Calculated properties

Crystal & Symmetry & Method & Remark & Result & observed \\
\hline
Bi24ReSe24Te23 & No. 1 & r²SCAN+rVV10 & - & largest atomic moment 1.41 μB; magnetisation 0.00 T; size of the spin polarisation at Fermi level 0.00 %; lead of parallel spins over the best other order -2 meV per magnetic atom & - \\
O11SrV6 & No. 40 & r²SCAN+U & - & largest atomic moment 1.44 μB; magnetisation 0.37 T; lead of parallel spins over the best other order -13 meV per magnetic atom & - \\
orthorhombic CrDyO3 & - & r²SCAN+rVV10 & 4f moments left out & largest atomic moment 2.32 μB; magnetisation 0.00 T; lead of parallel spins over the best other order -37 meV per magnetic atom & ordered moment = 9.6 μB (orthorhombic perovskite, for Dy, neutron diffraction) \\
spinel GeNi2O4 & - & r²SCANh & - & largest atomic moment 1.69 μB; magnetisation 0.00 T; lead of parallel spins over the best other order -2 meV per magnetic atom & ordered moment = 2.2 μB (spinel, for Ni, neutron diffraction) \\
NSc4 & No. 15 & r²SCAN+rVV10 & - & largest atomic moment 0.18 μB; magnetisation 0.00 T; size of the spin polarisation at Fermi level 0.00 %; lead of parallel spins over the best other order -5 meV per magnetic atom & - \\
BiW7(P2O7)8 & P-1 & r²SCAN+U & the magnetic order is undecided & largest atomic moment 0.98 μB; magnetisation 0.10 T; lead of parallel spins over the best other order 0.0 meV per magnetic atom & - \\
FeGe3Mn4 & No. 188 & DFT (r2SCAN) & - & largest atomic moment 3.48 μB; magnetisation 1.58 T; size of the spin polarisation at Fermi level 17 %; lead of parallel spins over the best other order 18 meV per magnetic atom & Mn0.8Fe0.2Ge0.6 (alloy, P63/mcm): saturation moment per atom = 1.312 μB (Sucksmith balance) \\
Mn2O7Sr3 & No. 139 & DFT (r2SCAN) & - & largest atomic moment 2.41 μB; magnetisation 0.00 T; lead of parallel spins over the best other order -80.1 meV per magnetic atom & - \\
GaSnY2 & No. 11 & r²SCAN+rVV10 & the magnetic order is undecided & largest atomic moment 0.06 μB; magnetisation 0.04 T; size of the spin polarisation at Fermi level 14 %; lead of parallel spins over the best other order 2 meV per magnetic atom & - \\
CoSiTb & No. 62 & DFT (r2SCAN) & 4f moments left out & largest atomic moment 1.04 μB; magnetisation 0.00 T; size of the spin polarisation at Fermi level 0.00 %; lead of parallel spins over the best other order -35 meV per magnetic atom & - \\
LiO8Ti4 & No. 8 & DFT (r2SCAN) & the magnetic order is undecided & largest atomic moment 0.21 μB; magnetisation 0.08 T; size of the spin polarisation at Fermi level 99 %; lead of parallel spins over the best other order 8 meV per magnetic atom & - \\
As16Be8NbSn7 & No. 82 & r²SCANh & - & largest atomic moment 0.61 μB; magnetisation 0.02 T & - \\
ilmenite CoMnO3 & - & DFT (r2SCAN) & - & largest atomic moment 2.47 μB; magnetisation 0.00 T; lead of parallel spins over the best other order -110 meV per magnetic atom & saturation magnetisation = 0.161 T (ilmenite, 298 K) \\
pyrochlore Lu2O7V2 & - & r²SCAN+U & - & largest atomic moment 0.84 μB; magnetisation 0.19 T; lead of parallel spins over the best other order 5.9 meV per magnetic atom & ordered moment = 0.95 μB (powder, for V, 5 K, SQUID saturation moment per V), saturation moment per atom = 0.169 μB (pyrochlore, 4.2 K) \\
Co3O8Zn2 & No. 186 & DFT (r2SCAN) & the magnetic order is undecided & largest atomic moment 0.65 μB; magnetisation 0.28 T; lead of parallel spins over the best other order 0.0 meV per magnetic atom & - \\
Bi24OsSe24Te23 & No. 8 & r²SCAN+rVV10 & the magnetic order is undecided & largest atomic moment 0.42 μB; magnetisation 0.00 T; size of the spin polarisation at Fermi level 14 %; lead of parallel spins over the best other order 1 meV per magnetic atom & - \\